According to DFT-PBEsol, ordered Nb0.8Ta0.2N (space group P-6m2) (uniaxial strain ∥ [0001]: -1%) has an electronic DOS in a window of about ±0.2 eV centered on the Fermi energy of 0.109 states/eV per atom, an E(ε) − E(0) of 2.719 meV per atom and an applied uniaxial stress (σ > 0 for tension) of -7.830 GPa.

At the DFT-PBEsol level, TiWCP (space group R3m) (+1.2% biaxial strain in the (10-10) plane) shows an electronic DOS in a window of about ±0.2 eV centered on the Fermi energy of 0.537 states/eV per atom, a mean carrier speed at the Fermi energy of 3.826 10⁵ m/s, an E(ε) − E(0) of 4.772 meV per atom and a mean in-plane stress σ∥ (positive = tensile) of 4.967 GPa.

According to LAK, HfTa3Si4 (space group Pmm2) has an electronic DOS in a window of about ±0.2 eV centered on the Fermi energy of 0.373 states/eV per atom.

In the lab, Pr (4-layer polytype, P63/mmc) shows a Young's modulus of 37.3 GPa (CRC handbook value). In the lab, Pr (P63/mmc) shows a shear modulus of 14.7 GPa. According to DFT-PBEsol, praseodymium (Pr) (space group Fm-3m) has an electronic DOS in a window of about ±0.2 eV centered on the Fermi energy of 6.242 states/eV per atom, a mean carrier speed at the Fermi energy of 1.440 10⁵ m/s, a DOS spin polarization near EF of 68.95 %, a G_VRH of 20.28 GPa, an isotropic Young's modulus in the Voigt–Reuss–Hill (VRH) scheme of 47.34 GPa and an elastic tensor component C11 of 32.28 GPa.

At the DFT-r2SCAN level, PtNiSi4 (space group R-3m) shows an electronic DOS in a window of about ±0.2 eV centered on the Fermi energy of 0.305 states/eV per atom.

At the DFT-PBEsol level, Cs2AgAuCl6 (space group Fm-3m) shows an electronic DOS in a window of about ±0.2 eV centered on the Fermi energy of 0.229 states/eV per atom.

At the DFT-PBE level, Ti3CN2 (space group P-3m1) (lattice parameters set to Hf3CN2 values) shows an electronic DOS in a window of about ±0.2 eV centered on the Fermi energy of 0.522 states/eV per atom, an isotropically averaged Drude plasma energy of 4.884 eV, a bare in-plane plasma frequency ωp,ab of 5.024 eV, an ωp ∥ c of 4.593 eV, a ρ × λ (directional average) of 9.939 10⁻¹⁶ Ω m² and a ρ0λ within the basal plane of 9.558 10⁻¹⁶ Ω m².

At the DFT-PBEsol level, Sn2CSi (space group R3m) shows an electronic DOS in a window of about ±0.2 eV centered on the Fermi energy of 0.206 states/eV per atom and a mean carrier speed at the Fermi energy of 4.208 10⁵ m/s.

According to DFT-PBE, HfZrCN (space group P4/mmm) has an electronic DOS in a window of about ±0.2 eV centered on the Fermi energy of 0.232 states/eV per atom and a mean carrier speed at the Fermi energy of 8.638 10⁵ m/s.

At the vdW-DF-C09 level, FeCo2Ni (space group P4/mmm) (on the lattice of FePt2Ni) shows an electronic DOS in a window of about ±0.2 eV centered on the Fermi energy of 1.239 states/eV per atom, a mean carrier speed at the Fermi energy of 2.749 10⁵ m/s, a DOS spin polarization near EF of -73.61 % and a maximum local spin moment of 2.928 μ_B.

According to DFT-PBEsol, TaWC2 (space group P4/mmm) (+2.4% isotropic strain within the (001) plane) has an electronic DOS in a window of about ±0.2 eV centered on the Fermi energy of 0.407 states/eV per atom, a mean carrier speed at the Fermi energy of 8.333 10⁵ m/s and a mean in-plane stress σ∥ (positive = tensile) of 18.96 GPa.

According to PW91, a freestanding sheet of ReMoSe4 has an electronic DOS in a window of about ±0.2 eV centered on the Fermi energy of 0.425 states/eV per atom.

At the DFT-PBE level, IrAu3N (space group Pm-3m) (lattice parameters set to IrCu3N values) shows an electronic DOS in a window of about ±0.2 eV centered on the Fermi energy of 0.424 states/eV per atom.

According to DFT-PBE, B2 RhAl (space group Pm-3m) has an electronic DOS in a window of about ±0.2 eV centered on the Fermi energy of 0.287 states/eV per atom, a mean carrier speed at the Fermi energy of 5.495 10⁵ m/s, an isotropically averaged Drude plasma energy of 4.855 eV and a ρ × λ (directional average) of 17.07 10⁻¹⁶ Ω m².

At the RPBE level, Zr3RuN4 (space group P-6m2) shows an electronic DOS in a window of about ±0.2 eV centered on the Fermi energy of 0.551 states/eV per atom.

Experimentally, FePt3 (Pm-3m) has an ordered moment of 3.3 μB (for Fe, neutron diffraction). According to DFT-PBE, L12 FePt3 (space group Pm-3m) (remark: not the ground state) has an electronic DOS in a window of about ±0.2 eV centered on the Fermi energy of 1.087 states/eV per atom, a mean carrier speed at the Fermi energy of 3.277 10⁵ m/s, a DOS spin polarization near EF of -36.08 % and a maximum local spin moment of 3.265 μ_B.